Computed values

[r2SCAN+rVV10] HO8V3 [P2_1/m, #11]: average volume per atom = 11 A^3/atom
[DFT-r2SCAN] AsCuZr2 [P2_1/m, #11]: average volume per atom = 18 A^3/atom
[DFT-r2SCAN] sodium indium tungstate [P2/c, #13]: average volume per atom = 12 A^3/atom [experimental value: volume = 12.27 Å³/atom (diffraction)]
[DFT-r2SCAN] BiLi3Pd4 [I4/mmm, #139]: average volume per atom = 15 A^3/atom